Simulation summary

monoclinic CdZnHg₂SeTe₃ [Cm, No. 8] by Stillinger-Weber (force field) => bulk modulus 47 GPa
tetragonal SrPdAuSi₂ [I4̄m2, No. 119] by DFT-HSE06 => D(E) averaged from about 0.2 eV below to about 0.2 eV above EF 0.339 states/eV per atom, Voigt–Reuss–Hill shear modulus 45.40 GPa, polycrystalline Young's modulus (Hill) 118.2 GPa, elastic constant C11 164.3 GPa, elastic constant C12 45.36 GPa, elastic constant C13 78.03 GPa
tetragonal AgCuSn₄ [P4/mmm, No. 123] by DFT-r2SCAN => D(E) averaged from about 0.2 eV below to about 0.2 eV above EF 0.443 states/eV per atom
rhombohedral InBiTe₂ [R3̄m, No. 166] by PET-MAD-S 1.6 (machine-learned potential) => volume 34.1 A^3/atom
Cu2ZnHfSe4 [I-4] by mBEEF => theoretical energy band gap 1.27 eV
orthorhombic Mg₂GeO₄ [Imma, No. 74] by DFT-HSE06 (remark: doubtful: it includes the strain energy of another functional's geometry) => E_form -2.43 eV/atom
orthorhombic Ca₃Cu₂O₅ [Immm, No. 71] by BLYP => E_form -2.19 eV/atom
Cu3Au-type VIr₃, uniaxial strain ε = -1.5% along [001] by DFT-PBEsol => volume 13.6 A^3/atom [experimental value: unstrained VIr3 (Pm-3m): volume = 13.83 Å³/atom (diffraction)]
tetragonal NbRhCu [I4mm, No. 107] by OFR2 => E_form -0.23 eV/atom
triclinic Ti₈Al₂BiSb [P1̄, No. 2] by revTPSS (remark: doubtful: it includes the strain energy of another functional's geometry) => mixing energy relative to Ti₄AlSb and Ti₄AlBi in the C2/m structure 1.872 meV per atom
monoclinic Ca₄PBiBr₂ [P2/m, No. 10] by DFT-r2SCAN => volumetric mass density 3.862 g/cm3, avg. NN distance rNN 2.991 Å, cell parameter a 7.563 Å, unit-cell edge length b 4.404 Å, unit cell dimension c 7.702 Å, cell angle beta (conventional cell) 110.1 °
tetragonal Mg₄LaSi₃ [P4/mmm, No. 123] by DFT (LDA) => D(E) averaged from about 0.2 eV below to about 0.2 eV above EF 0.296 states/eV per atom